In2GaYN4 (Pm), at 3 GPa
functional: r2SCAN meta-GGA
hole mass (harmonic mean over directions): 1.833 m_e

SnWS4 (Pmn21)
functional: rev-vdW-DF2
volume: 21.5 Å³ per atom

scandium sesquioxide (R-3c), fixed In2O3 cell
functional: DFT (PBEsol)
remark: without LO-TO splitting
top optical phonon: 554 cm⁻¹
measured: unstrained Sc2O3 (Ia-3): highest zone-centre phonon = 669 cm⁻¹ (powder, Raman)

beta′-ZnCu
functional: RPBE
volume: 13.3 Å³ per atom
measured: volume = 12.77 Å³/atom (diffraction)

NiPd (P-6m2), (10-10) in-plane biaxial strain of +2.25%
functional: DFT (PBEsol)
lattice constant c: 4.268 Å
density: 10.48 g/cm³
mean distance to the nearest neighbour: 2.625 Å
shortest distance from Pd to its first shell of neighbours: 2.625 Å
longest distance from Pd to its first shell of neighbours: 2.720 Å
strain normal to the (10-10) plane: -2.245 %

SnHfS2Se2, two-dimensional (2D) nanosheet, +3% in-plane uniaxial strain perpendicular to the shortest lattice vector, other dimensions fixed
functional: r2SCAN meta-GGA
remark: doubtful
work function: 6.14 eV

In2GeSiO7 (Cm), (010) in-plane biaxial strain of +2.4%
functional: DFT (PBE)
lattice constant a: 6.882 Å
lattice constant b: 8.632 Å
lattice constant c: 5.006 Å
density: 5.060 g/cm³
mean distance to the nearest neighbour: 1.782 Å
shortest distance from O to its first shell of neighbours: 1.634 Å

MoSnS2Se2, two-dimensional (2D) nanosheet
functional: r2SCAN meta-GGA
work function: 5.55 eV